First-principles data

DFT (r2SCAN) run on CaS2Sc (space group P63/mmc) finished: volume per atom = 20.1 Å^3/atom
hybrid DFT (HSE06) run on InGa4P3As2 (space group R3m) finished: formation energy = -0.44 eV per atom
DFT-PBEsol run on MgPbCdSnTe4 (space group P2/m) (remark: without LO-TO splitting) finished: maximum zone-center phonon frequency (no LO-TO splitting) = 179 cm⁻¹
DFT (r2SCAN) run on Al2O6Zn3 (space group R3m) finished: formation energy = -2.32 eV per atom
DD-RSH-CAM run on CoSb3 (space group Im-3), at 1 GPa finished: calculated Eg^dir = 1.089 eV; vs experiment: CoSb3 (skutterudite, Im-3) at ambient pressure: band gap = 0.23 eV
MS-B86bl run on C3Ti2V2 (space group I4/mmm) finished: calculated band gap Eg = 0.00 eV
revPBE0 run on ordered Mg0.5Zn0.5O (space group Cmmm), biaxial ε∥ = -0.5%, (001) plane finished: calculated Eg^dir = 4.543 eV; vs experiment: Mg0.5Zn0.5O (alloy, P63mc): band gap = 4.5 eV (film)
DFT (r2SCAN) run on ordered Ga0.75In0.25As0.25Sb0.5P0.25 (space group Pm) finished: formation energy = -0.31 eV per atom
DFT (r2SCAN) run on BaZrN2 (space group P4/nmm), at 4 GPa finished: volume per atom = 17.6 Å^3/atom
SG4 run on V6MoW3 (space group Amm2) finished: density of states within about 0.2 eV of the Fermi energy = 0.997 states/eV per atom
PET-OMat-S (machine-learned potential) run on SrTaN2 (space group R-3m) finished: volume per atom = 13.4 Å^3/atom
HSEsol run on Hf5Zn (space group P4/mmm) finished: density of states within about 0.4 eV of the Fermi energy = 0.790 states/eV per atom
mBJ run on RbN3 (space group R-3m) (remark: doubtful) finished: hole effective mass mh* harmonically averaged over directions = 3.785 m_e
hybrid DFT (HSE06) run on ordered Mg0.25Cd0.75S0.25Se0.75 (space group R3m), biaxial ε∥ = +2%, (0001) plane finished: calculated band gap Eg = 1.83 eV
DFT (r2SCAN) run on ZrCo2Zn (space group I4/mmm), on the lattice of VCo2Zn (remark: without LO-TO splitting) finished: maximum zone-center phonon frequency (no LO-TO splitting) = 305 cm⁻¹
DFT (r2SCAN) run on CaMg2S3 (space group Immm) finished: formation energy = -1.92 eV per atom
DFT-PBEsol run on Ca3SeSiC2 (space group Cmmm) finished: highest zone-center phonon frequency of the computed cell = 1094 cm⁻¹
DFT-PBEsol run on Au2BaPbTe4 (space group I222) (remark: doubtful: it relaxed to a cell whose proportions differ from the given one's by over 8%; without LO-TO splitting) finished: maximum zone-center phonon frequency (no LO-TO splitting) = 161 cm⁻¹
DFT (r2SCAN) run on Mg5Hg3S8 (space group P3m1) finished: frequency of the lowest Γ-point optical mode (negative values denote imaginary frequencies) = 17.72 cm⁻¹
SG4 run on Cu4Hg (space group I4/m), +2% [110] uniaxial strain finished: density of states within about 0.2 eV of the Fermi energy = 0.287 states/eV per atom, elastic strain energy = 1.188 meV per atom, longitudinal stress in uniaxial tension (+) or compression (−) = 1.538 GPa
DFT (r2SCAN) run on Mg2Zn2Se3S (space group C2) finished: ρ = 3.945 g/cc, average nearest-neighbor distance = 2.421 Å, lattice parameter along the a axis = 12.76 Å, unit cell dimension b = 5.746 Å, unit-cell parameter c = 5.755 Å, interaxial angle β in the conventional cell = 116.5 °
r²SCAN+SOC run on Pt2SiTi3 (space group P4/mmm) finished: formation energy = -0.83 eV per atom
MS1 run on ordered LaBr2I0.5Cl0.5 (space group Amm2), shear strain of +2.4% between the [010] and [100] directions finished: elastic strain energy = 0.960 meV per atom, τ_shear = 0.355 GPa
TASK run on Br6HgInNa (space group P312) finished: conduction-band effective mass = 0.62 m_e